Calculated properties

We ran r²SCAN+rVV10 on cubic MgBr2 (No. 227) (spin-paired calculation) and found that its formation energy per atom is -1.7 eV per atom. In the lab, MgBr2 (trigonal, P-3m1) shows a formation enthalpy of -517 kJ/mol.
When BaGe5 (Imma) is calculated with r2SCAN meta-GGA, the cell volume per atom is 24 Å^3/atom. In the lab, it shows a volume of 23.24 Å³/atom (293 K, diffraction).
We ran r2SCAN meta-GGA on V2O5 (P-3m1) (no spin) and found that its cell volume per atom is 19 Å^3/atom. In the lab, V2O5 (Pmmn) shows a volume of 12.80 Å³/atom (292 K, diffraction).
We ran r2SCAN meta-GGA on Pd6Al2Si (P-62m) and found that its net spin moment is 0.0 μ_B/atom.